{"formula": "AlFe2Mn", "sg": "I4/mmm", "xc": "PET-OMat-S (machine-learned potential)", "modulus of rigidity (Hill average) [GPa]": 123.2, "Hill-averaged Young's modulus [GPa]": 313.2, "Poisson's ratio νH in the Hill approximation": 0.271, "longitudinal wave velocity of the polycrystalline aggregate [km s⁻¹]": 7.477, "aggregate shear-wave velocity VS [km s⁻¹]": 4.193, "Debye temperature (elastic) [K]": 616.1}
{"formula": "ordered Mg0.25Hg0.75S", "sg": "Pm", "xc": "PBEsol", "E_f [eV per atom]": -0.5}
{"formula": "Co3RuSi4", "sg": "R3", "case": "+0.5% [1-100] uniaxial strain", "xc": "revPBE", "magnetic moment [μ_B/atom]": 0.1}
{"formula": "Sb3Al3P5As", "sg": "Pmm2", "xc": "PBE", "mean atomic volume [Å3/atom]": 25}
{"formula": "ordered Ta0.5Nb0.5P", "sg": "P-6", "xc": "PET-OMAD-S (machine-learned potential)", "E_f [eV per atom]": -0.4}
{"formula": "CoFe9PdPt", "sg": "Pm", "case": "+1.6% [001] uniaxial strain, lateral dimensions fixed", "xc": "EAM (force field)", "E_strain [meV atom⁻¹]": 2.856, "σ_uniaxial (tensile > 0) [GPa]": 4.727}
{"formula": "wurtzite InN", "sg": "P63mc", "case": "-3.6% biaxial strain in the (11-20) plane", "xc": "MACE-MPA-0 (machine-learned potential)", "minimum optical phonon frequency ω_min at the Γ point (imaginary modes negative) [1/cm]": 87.47}
{"formula": "FePd", "sg": "R-3m", "case": "-3% biaxial strain in the (10-10) plane, other dimensions held", "experiment": "unstrained FePd (P4/mmm): ordered moment = 3.01 μB (powder, for Fe, neutron diffraction at room temperature)", "xc": "LDA", "N(E) within ~0.2 eV of EF [states/eV per atom]": 0.759, "mean carrier speed at the Fermi energy [10⁵ m/s]": 4.179, "degree of spin polarisation around EF [%]": -57.90, "highest spin moment of any atom [Bohr magnetons]": 2.684, "E_strain [meV atom⁻¹]": 40.81, "mean in-plane stress σ∥ (positive = tensile) [GPa]": -18.36}
{"formula": "bcc molybdenum", "experiment": "shear modulus = 116 GPa (bcc), Young's modulus = 325 GPa (bcc, 298 K), C11 = 463.7 GPa (bcc, 298 K), C12 = 158 GPa (single crystal, 300 K)", "xc": "PBE", "N(E) within ~0.2 eV of EF [states/eV per atom]": 0.631, "mean carrier speed at the Fermi energy [10⁵ m/s]": 7.844, "modulus of rigidity (Hill average) [GPa]": 117.3, "Hill-averaged Young's modulus [GPa]": 306.0, "elastic constant C11 [GPa]": 459.7, "elastic constant C12 [GPa]": 160.1}
{"formula": "AlSc2N3", "sg": "Immm", "case": "+1% uniaxial strain along [001]", "xc": "r²SCAN", "calculated direct gap Eg,dir [eV]": 2.060}
{"formula": "BaCeCl3N", "sg": "Ima2", "case": "+3.6% isotropic strain within the (001) plane", "xc": "PBE", "reciprocal of the direction-averaged inverse hole effective mass [m_0]": 3.697, "E_strain [meV atom⁻¹]": 6.316, "mean in-plane stress σ∥ (positive = tensile) [GPa]": 1.004}
{"formula": "PSe3Sr", "sg": "P2_1/c", "case": "+1.5% isotropic strain within the (001) plane", "xc": "PET-MAD-S 1.6 (machine-learned potential)", "E_strain [meV atom⁻¹]": 1.574, "mean in-plane stress σ∥ (positive = tensile) [GPa]": 0.592}
{"formula": "AsCd2O7V", "sg": "C2/m", "case": "ordering with C2/m symmetry, 0% of pairs unlike", "xc": "LDA", "E_f [eV per atom]": -1.8}
{"formula": "Hf2CN", "sg": "P4/mmm", "xc": "PET-OMat-S (machine-learned potential)", "mean atomic volume [Å3/atom]": 12}
{"formula": "zinc-blende aluminium arsenide", "sg": "F-43m", "case": "-1.6% isotropic strain within the (110) plane", "experiment": "unstrained AlAs (zincblende, F-43m): smallest direct gap = 3.02 eV (300 K)", "xc": "PBEsol", "calculated direct gap Eg,dir [eV]": 1.957}
{"formula": "ordered Hf0.5Ti0.5CO4", "sg": "I-4m2", "case": "pressurized to 1.5 GPa", "xc": "SevenNet-0 (machine-learned potential)", "mean atomic volume [Å3/atom]": 9}
{"formula": "ordered LiZn0.25Cd0.75As", "sg": "P-43m", "case": "pressurized to 6 GPa", "xc": "PBE", "conduction-band effective mass [m_0]": 0.04}
{"formula": "anti-K2NiF4-type Ca4OP2", "case": "at the lattice parameters of Ca4As2O", "xc": "r²SCAN", "K0 [GPa]": 55}
{"formula": "Ag4CuIn2Pd", "sg": "Pmm2", "xc": "SevenNet-0 (machine-learned potential)", "minimum optical phonon frequency ω_min at the Γ point (imaginary modes negative) [1/cm]": 43.35}
{"formula": "titanium", "sg": "P6/mmm", "case": "+1.6% isotropic strain within the (11-20) plane", "xc": "PBE", "remark": "without LO-TO splitting", "maximum zone-center phonon frequency (no LO-TO splitting) [1/cm]": 207}
{"formula": "BiLiO6Te", "sg": "Imma", "case": "+0.5% isotropic strain within the (001) plane", "xc": "PBEsol", "mean atomic volume [Å3/atom]": 16}
{"formula": "CsCl-type LuHg", "sg": "Pm-3m", "experiment": "volume = 23.46 Å³/atom (diffraction)", "xc": "PBE+D3", "mean atomic volume [Å3/atom]": 24}
{"formula": "WMoSiN", "sg": "Pmm2", "case": "+1% uniaxial strain along [010]", "xc": "r²SCAN", "N(E) within ~0.2 eV of EF [states/eV per atom]": 0.400, "mean carrier speed at the Fermi energy [10⁵ m/s]": 3.798}
{"formula": "AgAl2Ni", "sg": "R3m", "case": "+3% isotropic strain within the (0001) plane", "xc": "r²SCAN", "N(E) within ~0.2 eV of EF [states/eV per atom]": 0.496, "mean carrier speed at the Fermi energy [10⁵ m/s]": 5.603}
{"formula": "ScGa2AlO6", "sg": "Cm", "xc": "RPBE", "remark": "doubtful", "reciprocal of the direction-averaged inverse hole effective mass [m_0]": 3.480}
{"formula": "TiSiO4", "sg": "P2", "xc": "PBEsol0", "calculated bandgap energy [eV]": 6.3}
{"formula": "Ca6MnN5", "sg": "P6_3/mcm", "case": "spin polarization neglected", "xc": "r²SCAN", "remark": "doubtful: it includes the strain energy of another functional's geometry", "energy referenced to the solution from a ferromagnetic initial guess [meV per Mn atom]": 1293}
{"formula": "ordered GaTe0.25Se0.5S0.25", "sg": "P3m1", "case": "ordering with P3m1 symmetry, 12% of pairs unlike", "xc": "PBE+D3(BJ)", "ρ_calc [g/cc]": 4.913, "mean nearest-neighbour (NN) spacing [Å]": 2.473, "lattice constant a [Å]": 3.816, "lattice parameter c [Å]": 31.97}
{"formula": "SnO", "sg": "Pmn21", "case": "+2.4% biaxial strain in the (010) plane", "experiment": "unstrained SnO (P4/nmm): volume = 17.48 Å³/atom (diffraction)", "xc": "LDA", "mean atomic volume [Å3/atom]": 18}
{"formula": "AlN3ScY", "sg": "P2/c", "xc": "PBEsol", "mean atomic volume [Å3/atom]": 11}
{"formula": "β-AlGaO3", "experiment": "AlGaO3 (alloy, R-3c): band gap = 6.45 eV (film, XPS energy-loss onset)", "xc": "PBE0@PBE", "calculated direct gap Eg,dir [eV]": 6.097}
{"formula": "ordered InP0.25As0.75", "sg": "Cmm2", "case": "+2.4% isotropic strain within the (100) plane", "xc": "PET-OMAD-S+D3(BJ) (machine-learned potential)", "remark": "without LO-TO splitting", "maximum zone-center phonon frequency (no LO-TO splitting) [1/cm]": 305}